DFT results

PET-OMat-S (machine-learned potential) predicts that In5NAs4 (space group I4/mmm) has a min. optical phonon freq. at Γ (imag. as negative) of -224.6 1/cm. PBEsol predicts that Hf5Bi4 (space group I4/m) has a min. optical phonon freq. at Γ (imag. as negative) of 34.28 1/cm. MACE-MPA-0 (machine-learned potential) gives TaTiIr6 (space group P-6m2) a min. optical phonon freq. at Γ (imag. as negative) of 99.10 1/cm. r²SCAN+D3(BJ) gives tribromofluoromethane (space group Pnma) (under an applied pressure of 3 GPa) a min. optical phonon freq. at Γ (imag. as negative) of 30.12 1/cm. PBEsol predicts that PdAgZnIn (space group F-43m) has a min. optical phonon freq. at Γ (imag. as negative) of 102.8 1/cm. r²SCAN+D3(BJ) gives C22H4F8O2 (space group P-1) (under an applied pressure of 6 GPa) a min. optical phonon freq. at Γ (imag. as negative) of 61.35 1/cm. MACE-MPA-0+D3(BJ) (machine-learned potential) predicts that CdHgZn4S6 (space group P3m1) has a min. optical phonon freq. at Γ (imag. as negative) of 20.39 1/cm. PBEsol predicts that Ba6CdAu (space group I4/mmm) has a min. optical phonon freq. at Γ (imag. as negative) of 30.22 1/cm. PET-MAD-S 1.6+D3(BJ) (machine-learned potential) gives C8H6I2N2 (space group Pca2_1) a min. optical phonon freq. at Γ (imag. as negative) of 14.12 1/cm. PBEsol gives Y4Ir7Si6 (space group Im-3m) a min. optical phonon freq. at Γ (imag. as negative) of 70.63 1/cm. HSE06+D3(BJ) gives C14H16Ag2N6O8 (space group P-1) a min. optical phonon freq. at Γ (imag. as negative) of 34.98 1/cm. rVV10 predicts that C4H11NO2Te (space group Pmn2_1) (under an applied pressure of 3 GPa) has a min. optical phonon freq. at Γ (imag. as negative) of 53.23 1/cm. HSE06 predicts that TaFe2Al (space group P4/mmm) (at the lattice parameters of VFe2Al) has a min. optical phonon freq. at Γ (imag. as negative) of 206.9 1/cm. PET-OMat-S (machine-learned potential) gives Sc2TeS (space group R-3m) a min. optical phonon freq. at Γ (imag. as negative) of 125.7 1/cm. PBEsol predicts that cubic SrTiO3 (space group Pm-3m) (-1.2% biaxial strain in the (111) plane) (remark: doubtful) has a min. optical phonon freq. at Γ (imag. as negative) of -52.21 1/cm. MACE-MPA-0 (machine-learned potential) predicts that Hf3TaNi4 (space group P4/mmm) has a min. optical phonon freq. at Γ (imag. as negative) of 39.99 1/cm. MACE-MPA-0 (machine-learned potential) predicts that CoCuAl (space group Imma) has a min. optical phonon freq. at Γ (imag. as negative) of -69.08 1/cm. HSE06 predicts that WNi2 (space group C2/m) has a min. optical phonon freq. at Γ (imag. as negative) of 131.4 1/cm. PET-OMat-S (machine-learned potential) predicts that uranium disilicide (space group I4_1/amd) has a min. optical phonon freq. at Γ (imag. as negative) of 88.25 1/cm. PET-OMat-S+D3(BJ) (machine-learned potential) gives C3S8 (space group P-1) (under an applied pressure of 6 GPa) a min. optical phonon freq. at Γ (imag. as negative) of 54.00 1/cm. PET-MAD-S 1.6 (machine-learned potential) gives SnGe5S2Se4 (space group C2/m) a min. optical phonon freq. at Γ (imag. as negative) of -76.72 1/cm. LDA gives CoNi2Ge (space group P4/mmm) a min. optical phonon freq. at Γ (imag. as negative) of 174.8 1/cm. HSE06 gives Zr3PtNiCuAl3 (space group P-6) a min. optical phonon freq. at Γ (imag. as negative) of 110.0 1/cm. MACE-MPA-0 (machine-learned potential) gives BeMgHgSe3 (space group Cm) a min. optical phonon freq. at Γ (imag. as negative) of 42.07 1/cm. optB88-vdW gives Pd2CuSn (space group P4/mmm) a min. optical phonon freq. at Γ (imag. as negative) of 77.48 1/cm. r²SCAN+D3(BJ) gives AsFCl2 (space group Cm) (remark: doubtful: it relaxed to a cell whose proportions differ from the given one's by over 8%) a min. optical phonon freq. at Γ (imag. as negative) of 58.25 1/cm. PET-OMat-S (machine-learned potential) predicts that MgZn2Hg2Te5 (space group Cm) has a min. optical phonon freq. at Γ (imag. as negative) of 23.76 1/cm. PBEsol gives Mo3Rh (space group Pm-3n) a min. optical phonon freq. at Γ (imag. as negative) of 102.9 1/cm. MACE-MPA-0 (machine-learned potential) predicts that InAl4As4Sb (space group R3m) has a min. optical phonon freq. at Γ (imag. as negative) of 36.92 1/cm. PET-OMat-S (machine-learned potential) predicts that Ca2MgCo2 (space group Immm) has a min. optical phonon freq. at Γ (imag. as negative) of 111.0 1/cm. Experimentally, unstrained GeO2 (P42/mnm) has an electronic permittivity of 4.4 (along c). Experimentally, unstrained GeO2 (tetragonal, rutile, P42/mnm) has a refractive index of 2.05. PBEsol predicts that rutile germanium dioxide (space group P4_2/mnm) (+0.5% [100] uniaxial strain) has a min. optical phonon freq. at Γ (imag. as negative) of 151.9 1/cm, an average high-frequency dielectric constant of 4.409 and a direction-averaged n(0) of 2.100. HSE06 gives NiAl2Cu3 (space group Pmmm) a min. optical phonon freq. at Γ (imag. as negative) of 129.5 1/cm.